{"compound": "In3PAsSb", "space_group": "Cm, #8", "method": "PET-OMat-S (machine-learned potential)", "remark": "without LO-TO splitting", "top optical phonon [cm-1]": 282}
{"compound": "Sr2CaMoO6", "space_group": "Fm-3m, #225", "method": "DFT-r2SCAN", "volume [Å³/atom]": 14.1, "measured": "Sr2CaMoO6 (P21/c): volume = 13.79 Å³/atom (diffraction)"}